First-principles data

## rhombohedral Lu6MoO12, -3% strain applied along the [0001] axis
GGA-PBEsol results
remark: doubtful
m_e*: 3.73 m0

## CrAg4 (space group P-1)
r²SCAN results
electronic DOS in a window of about ±0.4 eV centered on the Fermi energy: 0.359 states/eV per atom
maximum site-projected spin moment: 3.652 μB

## Pb2Cd3SeTe4 (space group I4mm), at 6 GPa
r²SCAN results
relative volume change: -9.582 %

## Au4Ga3Sb3 (space group P3m1)
HSE results
E_form: -0.09 eV atom⁻¹

## Zr2Ti2Si3GeTe4 (space group Cc)
r²SCAN results
remark: doubtful: it includes the strain energy of another functional's geometry
E_form: -0.74 eV atom⁻¹

## cubic TiS2, +2% (110) biaxial strain
LDA+U results
total energy per atom referenced to zero strain: 5.085 meV/atom
average in-plane stress (σ_xx + σ_yy)/2 (tensile > 0): 2.200 GPa

## C4H3Cl2NS (space group P21/c), at 6 GPa
r2SCAN+D3(BJ) results
mean atomic volume: 11.3 Å3/atom
observed: C4H3Cl2NS (P21/c) at ambient pressure: volume = 15.05 Å³/atom (293 K, diffraction)

## Cs2BaF4 (space group I4/mmm)
vdW-DF results
m_e*: 0.50 m0

## Hf2MnPt9 (space group I4/mmm)
r²SCAN results
remark: not the ground state
electronic DOS in a window of about ±0.4 eV centered on the Fermi energy: 0.500 states/eV per atom
spin polarization near the Fermi level: 6.66 %
maximum site-projected spin moment: 4.345 μB

## Nb5Sn (space group Cmmm)
LDA results
mean atomic volume: 17.9 Å3/atom

## LaGaOSe2 (space group P4/nmm)
r²SCAN results
E_form: -2.00 eV atom⁻¹

## BeCd3S4 (space group I-42m), +2% strain applied along the [110] axis
HSE results
calculated direct band gap: 2.666 eV
hole effective mass (harmonic mean over directions): 0.461 m0
total energy per atom referenced to zero strain: 1.828 meV/atom
axial stress under uniaxial loading (tensile positive): 1.412 GPa

## Au5Ag4Sn (space group P3m1)
MS-PBEl results
electronic DOS in a window of about ±0.2 eV centered on the Fermi energy: 0.281 states/eV per atom

## ZrNiSi3 (space group Cmmm), under 6 GPa pressure
MACE-MPA-0 (machine-learned potential) results
mean atomic volume: 14.7 Å3/atom

## Sc4AlSiNO8 (space group P21/c)
GGA-PBEsol results
minimum optical phonon frequency ω_min at the Γ point (imaginary modes negative): 77.63 cm-1
ε_∞ (isotropic average): 4.361
orientationally averaged refractive index in the long-wavelength limit: 2.088

## InGaO3 (space group Cmc2_1), -1% (010) biaxial strain
rev-vdW-DF2 results
remark: doubtful
hole effective mass (harmonic mean over directions): 1.516 m0

## Fe2CoPt2Ni (space group P4mm)
EAM (force field) results
remark: without LO-TO splitting
top zone-centre optical mode: 292 cm-1

## In3AlAs2Sb2 (space group Pmm2)
GGA-PBEsol results
minimum optical phonon frequency ω_min at the Γ point (imaginary modes negative): 32.08 cm-1

## FePt2Ni (space group P4/mmm), +0.5% strain applied along the [100] axis
GGA-PBEsol results
lattice parameter c: 3.626 Å
theoretical density: 15.87 g/cm^3
⟨d_NN⟩: 2.627 Å
d_min(Fe–first shell): 2.627 Å
longest Fe–neighbour distance in the first coordination sphere: 2.698 Å
average Poisson strain: -0.181 %
observed: unstrained FePt2Ni (ferronickelplatinum, P4/mmm): a = 3.871, c = 3.635 Å, density = 15.39 g/cm³

## TiSe5 (space group Cmcm)
SCAN+rVV10 results
E_form: -0.64 eV atom⁻¹

## ScAg2O4 (space group I4_1/a)
PET-MAD-S 1.6 (machine-learned potential) results
mean atomic volume: 11.5 Å3/atom

## Mg4Pb (space group P-3m1)
GGA-PBEsol results
theoretical density: 4.200 g/cm^3
⟨d_NN⟩: 3.160 Å
cell parameter a: 3.315 Å
lattice parameter c: 12.65 Å
average nearest-neighbor distance at the 12-coordinate Mg site: 3.239 Å

## cubic BaTiO3 (space group Pm-3m), +1.5% shear strain between [001] and [110]
GW (G₀W₀@PBE) results
calculated E_g: 3.01 eV
observed: unstrained BaTiO3 (Pm-3m): band gap = 3.41 eV (thermal gap from high-temperature equilibrium conductivity (above 600 C), conductivity minimum vs PO2)

## AlIn2GaN4 (space group I-4)
WC results
remark: doubtful: it includes the strain energy of another functional's geometry
E_form: -0.46 eV atom⁻¹